{"compound": "BiMnO4", "space_group": "#141", "method": "LDA", "largest local magnetic moment (spin contribution) [Bohr magnetons]": 1.763}
{"compound": "AuRb4ICl2", "space_group": "#10", "system": "Te at the Cl position (Te(Cl)) (site 2 of 2), 1 out of 8", "method": "HSE06", "remark": "doubtful", "largest local magnetic moment (spin contribution) [Bohr magnetons]": 0.778}
{"compound": "GaMoO3(001) slab", "space_group": "#15", "system": "7.8 Å slab", "method": "PBEsol", "remark": "not the ground state", "largest local magnetic moment (spin contribution) [Bohr magnetons]": 1.634}
{"compound": "SnMnTl2Te4(100) slab", "space_group": "#121", "system": "8.4 Å slab", "method": "r2SCAN", "remark": "not the ground state", "largest local magnetic moment (spin contribution) [Bohr magnetons]": 4.525}
{"compound": "Tl2InTiCl6", "space_group": "R-3", "method": "PBEsol+U", "largest local magnetic moment (spin contribution) [Bohr magnetons]": 0.858}
{"compound": "CsMnBr3", "space_group": "P63/mmc", "method": "LDA", "remark": "not the ground state", "largest local magnetic moment (spin contribution) [Bohr magnetons]": 4.253, "observed": "ordered moment = 3.5 μB (CsNiCl3 type, for Mn, 4.5 K)"}
{"compound": "Co2AgAl", "space_group": "P-6m2", "method": "r2SCAN", "remark": "doubtful", "largest local magnetic moment (spin contribution) [Bohr magnetons]": 1.514}
{"compound": "Li3SbNi2O6(010) slab", "space_group": "#12", "system": "13.4 Å slab", "method": "r2SCAN", "largest local magnetic moment (spin contribution) [Bohr magnetons]": 1.665}
{"compound": "NbFeSr2O6", "space_group": "#14", "method": "r2SCAN", "remark": "not the ground state", "largest local magnetic moment (spin contribution) [Bohr magnetons]": 4.068}
{"compound": "FeKO2", "space_group": "#122", "method": "PBEsol", "largest local magnetic moment (spin contribution) [Bohr magnetons]": 3.237, "observed": "FeKO2 (Pbca): ordered moment = 3.91 μB (for Fe, neutron powder diffraction)"}
{"compound": "Ni2CaO5(100) slab", "space_group": "#59", "system": "7.2 Å slab", "method": "PBEsol", "largest local magnetic moment (spin contribution) [Bohr magnetons]": 0.642}
{"compound": "CrLaCl5F", "space_group": "#107", "method": "PBEsol+U", "largest local magnetic moment (spin contribution) [Bohr magnetons]": 2.935}